| Crystal | Symmetry | Case | experiment | Functional | Remark | Mean electron effective mass [m_e] |
|---|---|---|---|---|---|---|
| TiSiC2 | R3m, no. 160 | - | - | PW91 | - | 0.80 |
| gallium aluminum phosphide (Ga3AlP4) | I-42m, no. 121 | on the lattice of Ga3AlAs4 | - | PBEsol+D3(BJ) | doubtful | 0.10 |
| rhombohedral perovskite LaGaO3 | - | - | - | DFT-PBE | - | 0.49 |
| cristobalite-type BAsO4 | - | at 9 GPa | - | DFT-r2SCAN | - | 0.61 |
| stishovite (SiO2) | P42/mnm | - | SiO2 (amorphous): electron mass = 0.5 m_e (film, tunnelling effective mass, thermally grown thin oxide, Fowler-Nordheim tunnelling) | DFT-r2SCAN | - | 0.44 |
| cadmoselite (CdSe) | - | at 3 GPa | CdSe (P63mc) at ambient pressure: electron mass = 0.13 m_e (mean value) | revPBE | - | 0.07 |
| potassium sodium oxide (KNa3O2) | Pn-3m, no. 224 | - | - | WC | - | 0.34 |
| Ba4SeO3 | Pm-3m, no. 221 | - | - | SCAN | - | 0.44 |
| half-Heusler TiNiGe | F-43m | at 12 GPa | - | DFT-r2SCAN | - | 0.89 |
| villiaumite (NaF) | - | at 4.5 GPa | - | DFT-PBE | - | 0.56 |
| cadmium telluride (CdTe) | - | at 1 GPa | CdTe (cubic, F-43m) at ambient pressure: electron mass = 0.096 m_e | PBE+D3 | - | 0.07 |
| Na5Li3Te4 | P-43m | - | - | DFT-PBEsol | - | 0.22 |
| LaOCl | P4/nmm, no. 129 | at 1.5 GPa | - | PBEsol+D3 | - | 0.65 |
| β-SiC | - | +3.6% shear strain between [001] and [110] | unstrained SiC (zincblende, F-43m): electron mass = 0.31 m_e | DFT-PBEsol | doubtful | 0.29 |
| C | Fd-3m | +1.6% uniaxial strain along [001], other dimensions held | unstrained C (diamond, Fd-3m): electron mass = 0.386 m_e (single crystal, conductivity, time-resolved cyclotron resonance) | DFT-PBE | - | 0.40 |
| calcium magnesium antimonide (CaMg2Sb2) | P-3m1, no. 164 | -1.5% biaxial strain in the (0001) plane, other dimensions held | - | mBJ | - | 0.35 |
| strontium magnesium antimonide (SrMg2Sb2) | P-3m1, no. 164 | on the lattice of CaMg2Sb2 | - | rev-vdW-DF2 | - | 0.25 |
| wurtzite ZnTe | - | at 3 GPa | ZnTe (cubic, F-43m) at ambient pressure: electron mass = 0.122 m_e | GLLB-SC | doubtful: the result may have an error that comes from the set-up or the analysis | 0.15 |
| 2H-SnS2 | P-3m1, no. 164 | +1.5% biaxial strain in the (0001) plane, other dimensions held | - | r2SCAN+rVV10 | - | 0.44 |
| half-Heusler LiZnAs | - | - | - | r2SCAN+rVV10 | - | 0.09 |
| MgZnSSe | Pmm2, no. 25 | +0.8% biaxial strain in the (010) plane | - | PW91 | - | 0.17 |
| RbS3Cl | R3m, no. 160 | - | - | DFT-PBEsol | doubtful | 2.11 |
| sodium strontium antimonide (NaSrSb) | P-62m, no. 189 | - | - | DFT-PBEsol | - | 0.16 |
| fluorite CdF2 | - | - | electron mass = 0.4 m_e | MS2 | - | 0.38 |
| cubic BaF2 | Fm-3m, no. 225 | -1.5% uniaxial strain along [110] | - | DFT-PBEsol | - | 0.48 |
| calcium fluoride (CaF2) | Fm-3m, no. 225 | -3% biaxial strain in the (001) plane | - | DFT-PBEsol | - | 0.56 |
| zincblende BP | - | -4.5% biaxial strain in the (111) plane, other dimensions held | unstrained BP (zincblende, F-43m): electron mass = 0.67 m_e (300 K) | WC | - | 0.35 |
| GaAl2SbAs2 | I-4m2, no. 119 | - | - | PW91 | - | 0.07 |
| defect chalcopyrite CdGa2S4 | - | - | electron mass = 0.19 m_e (single crystal, in the basal plane, 10 K, analysis of measured exciton spectra) | DFT (LDA) | - | 0.20 |
| α-LiAlO2 | R-3m, no. 166 | +0.8% biaxial strain in the (11-20) plane | - | DFT-PBEsol | - | 0.51 |
| cubic Na2S | - | - | - | DFT-PBEsol | - | 0.28 |
| indium aluminum nitride (In2AlN3) | P-3m1, no. 164 | +2.4% uniaxial strain along [0001] | - | revPBE | - | 0.16 |